Simulation summary

Within PBEsol, NbWO5 in Amm2 is found to have a volume of 13 Å³ per atom.
Within r2SCAN, vanadium(IV) telluride (VTe2) in Pa-3 is found to have a volume of 26 Å³ per atom. As measured, VTe2 (C2/m) has a volume of 24.47 Å³/atom (diffraction).
Within PBEsol, Cd2ZnTe3 in Imm2 (-2% biaxial strain in the (010) plane) is found to have a volume of 31 Å³ per atom.
Within PET-MAD-S 1.6 (machine-learned potential), HfWC2 in R-3m (+2.4% biaxial strain in the (11-20) plane) is found to have a volume of 12 Å³ per atom.
Within EAM (force field), Co3Pd in P-6m2 is found to have a volume of 12 Å³ per atom.
Within PBE, half-Heusler ScPdSb in F-43m is found to have a volume of 22 Å³ per atom.
Within GFN1-xTB (tight binding), hcp titanium (+1% uniaxial strain along [1-100]) is found to have a volume of 18 Å³ per atom. When unstrained Ti (P63/mmc) is measured, the volume is 17.66 Å³/atom (diffraction).
Within PBEsol, Cd6S5Se in Cm (+3% biaxial strain in the (001) plane) is found to have a volume of 26 Å³ per atom.
PtPdGeSi in Pmn21 (-1% uniaxial strain along [001]) was studied in SevenNet-0 (machine-learned potential), where its volume equals 16 Å³ per atom.
beta-Nb2N in P-31m was studied in SevenNet-0 (machine-learned potential), where its volume equals 14 Å³ per atom.
Within LDA, BaSrHf2O6 in Fm-3m is found to have a volume of 14 Å³ per atom.
Within PBE, LuNi4C4 in P42/n is found to have a volume of 10 Å³ per atom.
Within PET-OMat-S (machine-learned potential), LiC in P-6m2 is found to have a volume of 8 Å³ per atom. When LiC (Immm) is measured, the volume is 11.99 Å³/atom (diffraction).
Within PBEsol, CoPt3Ni4Si8 in Pm is found to have a volume of 13 Å³ per atom.
Within PBE, ordered Hf0.5Ti0.5O2 in C2/m (+3% uniaxial strain along [010]) is found to have a volume of 13 Å³ per atom.
Within r2SCAN, Rb3NbO8 in I-42m (-0.5% biaxial strain in the (100) plane) is found to have a volume of 17 Å³ per atom.
L12 MnNi3 was studied in PBE, where its volume equals 11 Å³ per atom. In the lab, MnNi3 (Pm-3m) shows a volume of 11.60 Å³/atom (diffraction).
PbHfO3 in P4mm was studied in SevenNet-0 (machine-learned potential), where its volume equals 15 Å³ per atom. Measurements on PbHfO3 (Pbam) find a volume of 13.97 Å³/atom (diffraction).
LuGa2AlO6 in Cm (+1.5% biaxial strain in the (001) plane) was studied in PET-OMAD-S (machine-learned potential), where its volume equals 12 Å³ per atom.
Within revPBE+D3(BJ), K4ZnPAs in R3m is found to have a volume of 35 Å³ per atom.
Within PBEsol, ordered In0.75Ga0.25Bi in Pmm2 (-2.4% biaxial strain in the (100) plane) is found to have a volume of 28 Å³ per atom.
Within PET-OMat-S (machine-learned potential), Pb3C2Ge in P3m1 is found to have a volume of 23 Å³ per atom.
Within MACE-MPA-0 (machine-learned potential), Hf2Ru2AsP in P-6 is found to have a volume of 16 Å³ per atom.
PdNi3GeSi3 in Pm was studied in SevenNet-l3i5 (machine-learned potential), where its volume equals 13 Å³ per atom.